B1 calcium selenide; SevenNet-l3i5 (machine-learned potential); cell volume per atom: 27 Å³ per atom
ordered W0.75Mo0.25S2 [P-6m2]; r2SCAN+D3(BJ)-ATM; calculated largest Eg near the Fermi energy: 0.932 eV; calculated energy gap between occupied and unoccupied states: 0.932 eV; vs observed: W0.75Mo0.25S2 (alloy, P63/mmc): band gap = 2.27 eV (1 layer, 300 K, scanning tunnelling spectroscopy)
costibite (cobalt antimony sulfide), (010) facet, 9.7 Å thick film; DFT (r2SCAN) (remark: doubtful); DOS within ~0.2 eV of EF: 0.243 states/eV per atom
ZrTaNbMo3C6 [Pm]; DFT-PBEsol; formation energy: -0.3 eV atom⁻¹
BiSbTe2Se [R3m]; r2SCAN+rVV10 (remark: doubtful: it includes the strain energy of another functional's geometry); formation energy: -0.2 eV atom⁻¹
Al6C3SeS2, (10-10) film, about 10 Å thick ({11-20} on the underlying hexagonal axes); DFT-PBEsol; ionisation energy: 4.8 eV
Li6ZnCl8 [Fm-3m], point defect F_i^0, 30 atoms per supercell, pure elements as reference; DFT-PBE; formation energy E_f: -0.3 eV
ordered Na0.5Li0.5H2N [Fdd2], (010) facet, 6.3 Å thick film; DFT-PBE; calculated band gap: 2.3 eV
ordered Ge0.4Si0.6O2 [C2], point defect In_Ge, 1/4 substitution; DFT-PBE; cell parameter a: 10.67 Å; b: 10.55 Å; c lattice constant: 7.840 Å; ⟨d⟩ from the doped site to its 4 NNs: 2.047 Å; atomic volume change ΔΩ/Ω0: 3.369 %
SiC7 [P-42m], point defect V_Si^0, -1% biaxial (001) strain, 32-atom supercell, C-rich conditions; PET-OMat-S (machine-learned potential); formation energy E_f: 7.1 eV
2H-SnS2 [P-3m1]; PBE+D3(BJ); cell parameter a: 3.671 Å; c lattice constant: 5.797 Å; density ρ: 4.486 g/cm^3; average nearest-neighbor distance: 2.585 Å; average interlayer distance d: 5.797 Å; vs observed: a = 3.651, c = 5.904 Å (single crystal, vapor transport, 750-700 C, X-ray diffraction), density = 4.6 g/cm³
PtCuAl4 [Cmme], (110) facet, 8.9 Å thick film; DFT (r2SCAN); workfunction: 4.6 eV